DFT results

Task: estimate the DFT (r2SCAN) result for MgBeSe2 (Cm, no. 8) (remark: doubtful).
Answer: electron effective mass 0.43 m_e

Q: What does DFT (PBEsol) give for Y2CuAl3 (P3m1, no. 156) (remark: without LO-TO splitting)?
A: The highest zone-center phonon is 372 cm-1.

Task: estimate the rVV10 result for HfSeTe (P3m1) (at 4.5 GPa).
Answer: lowest optical phonon at the zone centre (negative if imaginary) 93.71 cm⁻¹

Q: What does HISS give for LaGe2Al2 (I4/mmm, no. 139)?
A: The calculated band gap is 0.00 eV.
In the lab, LaGe2Al2 (P-3m1) shows a band gap of 0 eV (a metal, no gap).

Q: What does DFT (r2SCAN) give for HfSnGe2O8 (C2/m, no. 12)?
A: The electron effective mass is 0.31 m_e.

Q: What does HISS+SOC give for Hf4CuZnN2 (P-6m2) (on the lattice of Hf4AuZnN2) (remark: doubtful: the k-mesh, or the interpolation on it, may be too coarse)?
A: The density of states within about 0.2 eV of the Fermi level is 0.365 states/eV per atom.

Task: estimate the PET-OMAD-S (machine-learned potential) result for Pd2Cu2InSn (I4mm) (-0.8% biaxial strain in the (110) plane).
Answer: volume 16.1 Å³/atom

Task: estimate the DFT (LDA) result for MgCdSi2P4 (I-4, no. 82) (+1.2% biaxial strain in the (001) plane).
Answer: volume 20.7 Å³/atom